According to DFT-HSE06, Sr replacing Y (site 1 of 2) in hexagonal YGaO3 (P63cm) (1/6 substitution) has a theoretical maximum gap around the Fermi energy of 3.418 eV, a total spin moment per cell of 1 μ_B and a largest atomic spin magnetic moment of 0.335 μ_B. According to GW (G0W0 from r²SCAN), a neutral O vacancy in AsOF (Pna21) (24-atom cell) has a theoretical maximum gap around the Fermi energy of 5.194 eV and a theoretical energy gap between occupied and unoccupied states of 5.194 eV. According to HISS, the neutral Rh vacancy in a sheet of RhGaSe3 (supercell of 20 atoms) (remark: doubtful: the cell, or its vacuum, may be too small for this result) has a theoretical maximum gap around the Fermi energy of 0.849 eV, a theoretical energy gap between occupied and unoccupied states of 0.166 eV, a total spin moment per cell of 1 μ_B and a largest atomic spin magnetic moment of 0.213 μ_B. According to DFT-r2SCAN, the neutral Ga vacancy in In2Ga2AlAs5 (I-4m2) (supercell of 30 atoms) has a theoretical maximum gap around the Fermi energy of 0.702 eV and a theoretical energy gap between occupied and unoccupied states of 0.000 eV. According to DFT-HSE06, I replacing Te (site 3 of 4) in CsTe4 (P21/c) (1/32 substitution) has a theoretical maximum gap around the Fermi energy of 0.836 eV and a theoretical energy gap between occupied and unoccupied states of 0.000 eV. According to rev-vdW-DF2+U, As replacing Zn (6-fold site) in Zn2TiO4 (P4322) (1/8 substitution) (remark: doubtful) has a theoretical maximum gap around the Fermi energy of 1.018 eV. In experiments on undoped Zn2TiO4 (cubic inverse spinel, Fd-3m), the optical gap is 3.56 eV (direct Tauc plot, phase assigned within multiphase powder, diffuse reflectance Tauc plot). At the v2-sregTM level, RbKCuAs (P21/m) shows a theoretical maximum gap around the Fermi energy of 1.179 eV and a theoretical energy gap between occupied and unoccupied states of 1.179 eV. According to DD-RSH-CAM, YCuO3 (Pnma) (remark: doubtful: the cells may be in different spin or electronic states, so their differences needn't come from the stated change) has a theoretical maximum gap around the Fermi energy of 2.292 eV and a theoretical energy gap between occupied and unoccupied states of 2.292 eV. At the DFT-HSE06 level, Se replacing O in Li2CuO2 (C2/m) (1/12 substitution) (remark: doubtful) shows a theoretical maximum gap around the Fermi energy of 1.975 eV. According to DFT-HSE06, Li replacing Be in SrBeF4 (P21/c) (1/8 substitution) has a theoretical maximum gap around the Fermi energy of 6.248 eV, a theoretical energy gap between occupied and unoccupied states of 2.916 eV, a total spin moment per cell of 1 μ_B and a largest atomic spin magnetic moment of 0.545 μ_B. According to DFT-HSE06, Li3RhH4 (Cmcm) has a theoretical maximum gap around the Fermi energy of 1.060 eV and a theoretical energy gap between occupied and unoccupied states of 1.060 eV. According to r²SCAN+rVV10, Fe replacing Ge in β-Ge3N4 (1/18 substitution) has a theoretical maximum gap around the Fermi energy of 0.815 eV and a theoretical energy gap between occupied and unoccupied states of 0.146 eV. At the DD-r²SCANH level, trigonal Cs3Sb2Cl9 (P-3m1) shows a theoretical maximum gap around the Fermi energy of 3.918 eV and a theoretical energy gap between occupied and unoccupied states of 3.918 eV. Experiment gives it an optical gap of 2.86 eV (295 K, UV-vis absorption). According to HSE06+D3(BJ), Ga4TeSe3 (P21/m) has a theoretical maximum gap around the Fermi energy of 1.597 eV and a theoretical energy gap between occupied and unoccupied states of 1.597 eV. At the SCAN+rVV10 level, Ca3ScCoO6 (R-3c) shows a theoretical maximum gap around the Fermi energy of 2.830 eV and a theoretical energy gap between occupied and unoccupied states of 2.830 eV. At the DFT-HSE06 level, a neutral He interstitial defect in BaRhO6I (P312) (supercell of 27 atoms) shows a theoretical maximum gap around the Fermi energy of 3.522 eV and a theoretical energy gap between occupied and unoccupied states of 3.522 eV. According to B1WC, As substituting for Se in Mg2ZnSSe2 (Cmc21) (1 in 16) has a theoretical maximum gap around the Fermi energy of 1.656 eV, a theoretical energy gap between occupied and unoccupied states of 1.379 eV, a total spin moment per cell of 1 μ_B and a largest atomic spin magnetic moment of 0.310 μ_B. At the DFT-PBEsol level, a neutral Nb-on-Ta antisite defect in K4Ta3NbO12 (Im-3m) (supercell of 40 atoms) shows a theoretical maximum gap around the Fermi energy of 1.835 eV and a theoretical energy gap between occupied and unoccupied states of 1.835 eV. According to DFT-HSE06, Se replacing Cl in KClF6 (R-3) (1/4 substitution) (remark: doubtful) has a theoretical maximum gap around the Fermi energy of 1.955 eV. According to PBEsol0, HfVF6 (Fm-3m) has a theoretical maximum gap around the Fermi energy of 4.666 eV, a theoretical energy gap between occupied and unoccupied states of 4.666 eV and a largest atomic spin magnetic moment of 2.446 μ_B. At the DFT-HSE06 level, the neutral Se vacancy (site 6 of 7) in GeGa4Se7 (Pc) (supercell of 48 atoms) shows a theoretical maximum gap around the Fermi energy of 1.891 eV and a theoretical energy gap between occupied and unoccupied states of 1.891 eV. According to HISS+SOC, a neutral Cd-on-Mg antisite defect (site 1 of 2) in Mg2Cd2Se3Te (Cm) (supercell of 32 atoms) has a theoretical maximum gap around the Fermi energy of 2.058 eV and a theoretical energy gap between occupied and unoccupied states of 2.058 eV. According to PBEsol0, Au substituting for Ag (site 2 of 2) in LiAg2SbSe4 (I-4) (1 in 8) (remark: doubtful) has a theoretical maximum gap around the Fermi energy of 1.617 eV. According to DFT-HSE06, Na2Nb2Se3S (P3m1) has a theoretical maximum gap around the Fermi energy of 0.983 eV and a theoretical energy gap between occupied and unoccupied states of 0.983 eV.